DFT results

(010) Ga5P2As2Sb surface (space group Cm), thickness t = 4.0 Å
functional: LDA
computed E_g (direct): 1.649 eV

SnSSe (space group P3m1), sheet, 1 layer
functional: HSE06
computed E_g (direct): 2.172 eV

MoSeTe (space group P-3m1), isolated sheet, layer count 2
functional: LDA
computed E_g (direct): 1.249 eV

Zn2SSe (space group R3m)
functional: PBEsol
computed E_g (direct): 1.424 eV

2H-WTe2
functional: HSE06@PBE
computed E_g (direct): 1.424 eV

LiNbS3 (space group R-3)
functional: LDA
computed E_g (direct): 1.021 eV

(11-20) InGaPSb surface (space group R3m), thickness t = 4.2 Å
functional: LDA
computed E_g (direct): 1.569 eV

rhombohedral BiI3 (space group R-3)
functional: LDA (VWN)
computed E_g (direct): 2.265 eV
experimental value: smallest direct gap = 1.96 eV (single crystal, spectroscopic ellipsometry)

Li4NF (space group I4_1/a)
functional: HSE06
computed E_g (direct): 3.626 eV

Sn2GeSe6 (space group R-3), isolated sheet, 1L
functional: HSE06
computed E_g (direct): 1.518 eV

(010) Sr2HfO4 surface (space group Pbam), thickness t = 10.3 Å
functional: PBE0@PBE
computed E_g (direct): 5.066 eV

(001) Al2Si2O7 surface (space group C2/c), thickness t = 13.2 Å
functional: PBE
computed E_g (direct): 4.700 eV